Calculated properties

DFT (PBE) predicts that rutile TiO2 (space group P42/mnm) has a calculated minimum direct energy gap of 1.822 eV. As measured, it has a smallest direct gap of 3.2 eV (rutile).
DFT (PBE) gives Y4Co2NiAl16 (space group P4/mmm) a maximum local spin moment of 0.000 μ_B.
PBE+D3(BJ) predicts that B2NP (space group P3m1) (at 6 GPa) has a lattice parameter a of 2.663 Å, a cell length c of 17.68 Å, a mass density of 3.055 g/cm³, a mean nearest-neighbour (NN) spacing of 1.673 Å, a minimum first-shell distance around B of 1.523 Å and a longest center-to-vertex distance in the B coordination polyhedron of 1.887 Å.
DFT-LDA predicts that Ga2AlAs3 (space group #119) has an elastic Debye temperature θ_D of 351.2 K.
DFT (PBEsol) predicts that zinc-blende BN (at 1.5 GPa) has a static dielectric constant of 6.9. Measurements on BN (zincblende, F-43m) at ambient pressure find a static permittivity of 6.8 (300 K).
DFT-LDA predicts that RuNiAl2 (space group #123) has a lattice parameter a of 2.952 Å, a cell length c of 5.627 Å, a mass density of 7.239 g/cm³ and a mean nearest-neighbour (NN) spacing of 2.514 Å.
DFT (PBEsol) predicts that GdRh3B (space group Pm-3m) (-3.6% uniaxial strain along [001]) has a mass density of 11.17 g/cm³, a mean nearest-neighbour (NN) spacing of 2.224 Å, a minimum first-shell distance around Rh of 2.007 Å, a longest center-to-vertex distance in the Rh coordination polyhedron of 2.101 Å and an average Poisson strain of 0.944 %.
PET-MAD-S 1.6 (machine-learned potential) predicts that ZrC (space group #186) ((0001)-plane biaxial strain: -2%) has a V/N of 16.2 A^3/atom. When unstrained ZrC (Fm-3m) is measured, the volume is 12.98 Å³/atom (298 K, diffraction).
DFT (PBEsol) gives Fe3S4 (space group Fd-3m) a magnetic moment of 0.26 Bohr magnetons per atom.
DFT (PBE) gives Cu2SSe (space group #156) (+0.75% [0001] uniaxial strain) an electronic DOS in a window of about ±0.4 eV centered on the Fermi energy of 0.352 states/eV per atom, a strain energy of 0.338 meV per atom and a σ (uniaxial, tension positive) of 0.921 GPa.
DFT-LDA gives Ga2Al3PAs4 (space group #119) a directional harmonic mean hole mass ⟨1/m_h*⟩⁻¹ of 0.186 mₑ.
PBE+D3(BJ) predicts that InB5N4P2 (space group #156) has a V/N of 11.4 A^3/atom.
PET-OMat-S+D3(BJ) (machine-learned potential) gives HfO2 (space group #137) (remark: without LO-TO splitting) a top zone-centre optical mode of 670 cm-1. In the lab, HfO2 (P21/c) shows a highest zone-centre phonon of 773 cm⁻¹ (Raman scattering).
PBE+U gives CdCoVO4 (space group #59) a maximum local spin moment of 2.670 μ_B.
LAK gives LaYAl2O6 (space group #123) (remark: doubtful: it includes the strain energy of another functional's geometry) an E_form of -3.60 eV per atom.
DFT (PBEsol) gives La3In4Cl (space group #140) an E_form of -0.92 eV per atom.